Calculated properties

hexagonal Cs₂AgTeCl in P-6m2
functional: r²SCAN
volume: 39.9 Å³ per atom

orthorhombic Re₂Co₂BeSi in Cmcm
functional: r²SCAN
volume: 11.0 Å³ per atom

LuBrF2 in P-3m1
functional: PBE0
volume: 18.5 Å³ per atom

rhombohedral Li₅Ti₄Ni₅Al₆ in R3m
functional: PBE
volume: 13.1 Å³ per atom

cubic SiH₄ (silicon tetrahydride) in P2₁3
functional: r2SCAN+D3
volume: 14.0 Å³ per atom

rhombohedral YOCl (yttrium oxide chloride) in R-3m
functional: vdW-DF-cx
volume: 19.4 Å³ per atom
measured: YOCl (P4/nmm): volume = 16.75 Å³/atom (diffraction)

Cs2PdBi2 in Cmcm
functional: r²SCAN
volume: 44.9 Å³ per atom

orthorhombic WReB₂ in Amm2, spin-unpolarized
functional: r²SCAN
volume: 10.2 Å³ per atom

Tl9LaTe6 in I4/m
functional: r2SCAN+rVV10
volume: 33.1 Å³ per atom

AcRu2As2 in I4/mmm
functional: r2SCAN+rVV10
volume: 19.9 Å³ per atom

BaCdO2 in Pnma
functional: HSE06
volume: 16.9 Å³ per atom
measured: volume = 16.86 Å³/atom (diffraction)

monoclinic Cs₆Pr₄Te₉ in P2/m
functional: PBE
volume: 47.0 Å³ per atom